Q: What does DFT-PBE give for a substitutional Zn impurity at the B site in hexagonal Mg3BN3 (P63/mmc) (on 1 of 8 sublattice sites)?
A: The total spin moment per cell is 1 μB and the maximum local spin moment is 0.110 μB.

Task: estimate the PET-OMat-S (machine-learned potential) result for a tetragonal Ti2Sb(001) slab (I4/mmm) (d_slab = 22.2 Å).
Answer: surface energy σ 0.79 J m-2

Task: estimate the PET-OMat-S (machine-learned potential) result for Pb substituting for Ga in zinc-blende GaP (F-43m) (1 in 16).
Answer: substitution energy E_sub 1.92 eV

Q: What does DFT-HSE06 give for a trigonal Al2InGa3Sb6(10-10) slab (P31m) (d_slab = 6.6 Å)?
A: The theoretical minimum direct energy gap is 1.450 eV.

Task: estimate the GFN1-xTB (tight binding) result for neutral H at an interstitial site in hexagonal Nb2SSe3 (P-6m2) (supercell size: 36 atoms).
Answer: mean density of states in a window of roughly ±0.4 eV centred on EF 0.969 states/eV per atom

Task: estimate the DFT-PBEsol result for a neutral Sc vacancy in hexagonal ScSn3 (P63/mmc) (24-atom supercell, Sc-rich conditions).
Answer: E_f 1.47 eV

Q: What does PBE0 give for monoclinic MgZn3O4 (Pm)?
A: The theoretical largest eigenvalue gap in the neighborhood of the Fermi level is 3.604 eV and the theoretical energy gap between occupied and unoccupied states is 3.604 eV.
When Mg0.25Zn0.75O (alloy, wurtzite, P63mc) is measured, the band gap is 3.8 eV (film, 300 K, optical absorption).

Q: What does PET-OMat-S+D3(BJ) (machine-learned potential) give for InGa3Al4P6As2 (Pm)?
A: The isotropic shear modulus μ (Hill approximation) is 43.15 GPa, the polycrystalline Young's modulus (Hill) is 109.5 GPa, the maximum zone-centre vibrational frequency of the computational cell is 450.3 cm^-1 and the enthalpy of mixing ΔH_mix from the Pm end members Ga2Al2P3As and In2Al2P3As is -2.827 meV per atom.

Q: What does DFT-PBE give for rhombohedral AgAl6 (R-3)?
A: The mean density of states in a window of roughly ±0.4 eV centred on EF is 0.377 states/eV per atom.

Q: What does PBE+D3(BJ) give for a 2D sheet of monoclinic GeP (C2/m) (2-layer)?
A: The cleaving energy is 0.55 J m-2.

Task: estimate the PBE+D4 result for a 2D sheet of δ-GaSe (P63mc) (3-layer).
Answer: IP 5.28 eV
Experiment gives GaSe (P-6m2) an ionisation energy of 5.4 eV (ultraviolet photoemission in ultrahigh vacuum).

Q: What does DFT-PBEsol give for an orthorhombic Lu2YN3(010) slab (Immm) (d_slab = 4.8 Å)?
A: The theoretical band gap Eg is 0.39 eV.

Task: estimate the PBEsol+D3 result for rhombohedral Ga4AlSb5 (R3m) (remark: doubtful: it includes the strain energy of another functional's geometry).
Answer: formation enthalpy -0.11 eV atom⁻¹

Q: What does DFT (LDA) give for a 2D sheet of monoclinic SnGeS2Se2 (C2/m) (2-layer)?
A: The E_vac − E_CBM is 5.73 eV.

Task: estimate the DFT (LDA) result for a rhombohedral Bi(11-20) slab (d_slab = 4.6 Å).
Answer: electron work function 4.13 eV
In the lab, Bi (A7, R-3m) shows a work function of 4.28 eV (thermionic).

Task: estimate the SevenNet-0+D3(BJ) (machine-learned potential) result for neutral O at an interstitial site in trigonal Ga2InN3 (P-3m1) (vs. pure elements, 24 atoms/cell).
Answer: E_f 0.71 eV

Q: What does PBE+D3(BJ) give for the (110) surface of MgAgSb (F-43m) (6.9 Å film) (remark: doubtful: it includes the strain energy of another functional's geometry)?
A: The surface energy σ is 1.00 J m-2.

Task: estimate the DFT-r2SCAN result for a neutral O vacancy (site 4 of 4) in rhombohedral MgZn2O3 (R3) (supercell size: 24 atoms).
Answer: mean outward NN displacement Δr around the defect -0.204 Å and largest displacement of a host atom 0.255 Å

Q: What does WC give for rutile MoO2 (P42/mnm)?
A: The average volume per atom is 10.9 Å³ per atom.
In experiments on it, the volume is 11.02 Å³/atom (diffraction).

Task: estimate the PBE+D3(BJ) result for a neutral Hf vacancy in HfSnS4 (P-3m1) (24-atom cell).
Answer: mean outward NN displacement Δr around the defect -0.082 Å and largest displacement of a host atom 0.779 Å

Task: estimate the DFT-PBE result for cubic CoCuAl (F-43m).
Answer: mean density of states in a window of roughly ±0.4 eV centred on EF 1.071 states/eV per atom, near-EF spin polarization -44.37 % and maximum local spin moment 0.704 μB

Q: What does SevenNet-l3i5 (machine-learned potential) give for monoclinic Fe2TeS3 (Pm)?
A: The transverse elastic wave velocity in the polycrystal is 2.981 km/s and the Debye temperature (elastic) is 397.6 K.

Q: What does rev-vdW-DF2 give for Al substituting for Sn (3-fold site) in SnZnSeTe (P3m1) (1 in 8)?
A: The lattice constant a is 4.151 Å, the unit-cell edge length c is 16.23 Å, the average of the 3 shortest interatomic distances from the doping site is 2.571 Å and the change in average atomic volume is -0.140 %.

Task: estimate the GLLB-SC result for a rhombohedral InAlPSb(11-20) slab (R3m) (d_slab = 6.5 Å).
Answer: theoretical band gap Eg 1.18 eV